* Rb3BaBi(P2O7)2 in P21: r²SCAN shear modulus 17.0 GPa, Young's modulus 44.0 GPa, Poisson ratio 0.29, density 4.08 g/cm³, hydrostatic bulk modulus 35.2 GPa, universal anisotropy index 0.18
* La₂Rh₃PtGe₄ in P4̄m2, no. 115: r²SCAN shear modulus 40.4 GPa, Young's modulus 111 GPa, Poisson ratio 0.37, density 9.49 g/cm³, hydrostatic bulk modulus 140 GPa, universal anisotropy index 1.5
* Y₂NCl₃ in Pbcn, no. 60: r²SCAN shear modulus 29.6 GPa, Young's modulus 76.9 GPa, Poisson ratio 0.30, density 3.77 g/cm³, hydrostatic bulk modulus 64.2 GPa, universal anisotropy index 1.0
* Ca₄RhBi in C2/c, no. 15: r²SCAN shear modulus 12.0 GPa, Young's modulus 31.6 GPa, Poisson ratio 0.32, density 4.20 g/cm³, hydrostatic bulk modulus 27.5 GPa, universal anisotropy index 2.8
* NiRu₂Al₃ in Cmmm, no. 65: r²SCAN shear modulus 127 GPa, Young's modulus 317 GPa, Poisson ratio 0.24, density 7.40 g/cm³, hydrostatic bulk modulus 205 GPa, universal anisotropy index 0.02
* Sc₄Ni₂RhGa in R3̄m, no. 166: r²SCAN shear modulus 51.3 GPa, Young's modulus 134 GPa, Poisson ratio 0.30, density 5.84 g/cm³, hydrostatic bulk modulus 113 GPa, universal anisotropy index 0.15
* LaMgAu₂Zn in I4̄m2, no. 119: r²SCAN shear modulus 21.3 GPa, Young's modulus 58.8 GPa, Poisson ratio 0.38, density 9.50 g/cm³, hydrostatic bulk modulus 81.7 GPa, universal anisotropy index 0.81
* AgAuSe in C2/m, no. 12: r²SCAN shear modulus 14.0 GPa, Young's modulus 36.6 GPa, Poisson ratio 0.31, density 9.22 g/cm³, hydrostatic bulk modulus 28.1 GPa, universal anisotropy index 1.5
* Sr₂MnHfS₅ in Cmc2₁, no. 36: r²SCAN shear modulus 26.2 GPa, Young's modulus 65.5 GPa, Poisson ratio 0.25, density 4.52 g/cm³, hydrostatic bulk modulus 41.6 GPa, universal anisotropy index 0.82
* Zr₁₀Ga₃Sb₃ in P6̄2m, no. 189: r²SCAN shear modulus 64.0 GPa, Young's modulus 162 GPa, Poisson ratio 0.27, density 7.21 g/cm³, hydrostatic bulk modulus 116 GPa, universal anisotropy index 0.17
* La6AgIn2 in P-62m: r²SCAN shear modulus 16.0 GPa, Young's modulus 41.8 GPa, Poisson ratio 0.30, density 6.59 g/cm³, hydrostatic bulk modulus 34.3 GPa, universal anisotropy index 0.27
* SrMgCuZn₂ in Imm2, no. 44: r²SCAN shear modulus 21.0 GPa, Young's modulus 55.2 GPa, Poisson ratio 0.31, density 4.86 g/cm³, hydrostatic bulk modulus 49.5 GPa, universal anisotropy index 0.60
* Y₅MgAu₆ in Immm, no. 71: r²SCAN shear modulus 28.0 GPa, Young's modulus 75.6 GPa, Poisson ratio 0.35, density 10.2 g/cm³, hydrostatic bulk modulus 84.4 GPa, universal anisotropy index 0.02
* Ti₃Nb₃Sb₂ in R32, no. 155: r²SCAN shear modulus 48.0 GPa, Young's modulus 130 GPa, Poisson ratio 0.36, density 7.68 g/cm³, hydrostatic bulk modulus 152 GPa, universal anisotropy index 0.60
* Ti₄O in Pmmm, no. 47: r²SCAN shear modulus 96.4 GPa, Young's modulus 237 GPa, Poisson ratio 0.23, density 4.88 g/cm³, hydrostatic bulk modulus 144 GPa, universal anisotropy index 0.16
* Hf₂Co₂Ni₅ in C2/m, no. 12: r²SCAN shear modulus 80.3 GPa, Young's modulus 212 GPa, Poisson ratio 0.32, density 11.3 g/cm³, hydrostatic bulk modulus 197 GPa, universal anisotropy index 0.75
* Ni9Zn2Al in P4/mmm: r²SCAN shear modulus 84.5 GPa, Young's modulus 222 GPa, Poisson ratio 0.31, density 8.63 g/cm³, hydrostatic bulk modulus 196 GPa, universal anisotropy index 1.8
* Pd₅Cu₂Te in I4/mmm, no. 139: r²SCAN shear modulus 45.7 GPa, Young's modulus 125 GPa, Poisson ratio 0.37, density 10.9 g/cm³, hydrostatic bulk modulus 159 GPa, universal anisotropy index 0.83
* MoIrPt in Imm2, no. 44: r²SCAN shear modulus 168 GPa, Young's modulus 427 GPa, Poisson ratio 0.27, density 18 g/cm³, hydrostatic bulk modulus 312 GPa, universal anisotropy index 0.57
* copper gallium ditelluride (CuGaTe₂) in R3m, no. 160: r²SCAN+rVV10 shear modulus 22.3 GPa, Young's modulus 58.9 GPa, Poisson ratio 0.32, density 5.96 g/cm³, hydrostatic bulk modulus 55.4 GPa, universal anisotropy index 0.81 [measured: CuGaTe2 (I-42d): bulk modulus 51.5 GPa (from speeds of sound); CuGaTe2 (chalcopyrite, I-42d): Young's modulus 60.4 GPa (ultrasound), density 5.99 g/cm³]
* AlSnAsO₆ in P3̄1c, no. 163: r²SCAN shear modulus 136 GPa, Young's modulus 341 GPa, Poisson ratio 0.25, density 5.94 g/cm³, hydrostatic bulk modulus 226 GPa, universal anisotropy index 0.13
* Cu5Zn in Cmmm: r²SCAN shear modulus 52.8 GPa, Young's modulus 142 GPa, Poisson ratio 0.35, density 9.02 g/cm³, hydrostatic bulk modulus 153 GPa, universal anisotropy index 2.1
* Ti2VGa2 in P4/mbm: r²SCAN shear modulus 92.0 GPa, Young's modulus 222 GPa, Poisson ratio 0.21, density 5.98 g/cm³, hydrostatic bulk modulus 126 GPa, universal anisotropy index 0.52
* LaCoSiN in P4/nmm: r²SCAN shear modulus 86.7 GPa, Young's modulus 220 GPa, Poisson ratio 0.27, density 6.62 g/cm³, hydrostatic bulk modulus 157 GPa, universal anisotropy index 0.08
* VW₃Mo₄ in Pmmm, no. 47: r²SCAN shear modulus 132 GPa, Young's modulus 342 GPa, Poisson ratio 0.30, density 13.3 g/cm³, hydrostatic bulk modulus 281 GPa, universal anisotropy index 0.17
* SrCa3Se4 in P4/mmm: r²SCAN+rVV10 shear modulus 35.1 GPa, Young's modulus 85.9 GPa, Poisson ratio 0.22, density 4.03 g/cm³, hydrostatic bulk modulus 51.7 GPa, universal anisotropy index 0.48
* Na₆GaP₃ in P1̄, no. 2: r²SCAN shear modulus 19.8 GPa, Young's modulus 48.3 GPa, Poisson ratio 0.22, density 2.21 g/cm³, hydrostatic bulk modulus 28.1 GPa, universal anisotropy index 0.30
* RbMnSe₂ in I4̄m2, no. 119: r²SCAN+rVV10 shear modulus 15.0 GPa, Young's modulus 39.1 GPa, Poisson ratio 0.30, density 4.47 g/cm³, hydrostatic bulk modulus 32.6 GPa, universal anisotropy index 0.96
* NaSn4(PO4)3 in R3c: r²SCAN shear modulus 13.7 GPa, Young's modulus 32.7 GPa, Poisson ratio 0.19, density 3.98 g/cm³, hydrostatic bulk modulus 17.5 GPa, universal anisotropy index 0.39 [measured: density 4.099 g/cm³ (calculated from X-ray cell, X-ray diffraction)]
* zirconium pyroarsenate (ZrAs₂O₇) in C2/c, no. 15: r²SCAN shear modulus 45.9 GPa, Young's modulus 116 GPa, Poisson ratio 0.26, density 4.11 g/cm³, hydrostatic bulk modulus 75.9 GPa, universal anisotropy index 1.5
* YNi₂Al₂ in I4/mmm, no. 139: r²SCAN shear modulus 39.8 GPa, Young's modulus 107 GPa, Poisson ratio 0.35, density 5.36 g/cm³, hydrostatic bulk modulus 118 GPa, universal anisotropy index 0.71
* BaSr3Pt8 in R3m: r²SCAN shear modulus 51.7 GPa, Young's modulus 136 GPa, Poisson ratio 0.32, density 13.4 g/cm³, hydrostatic bulk modulus 126 GPa, universal anisotropy index 0.14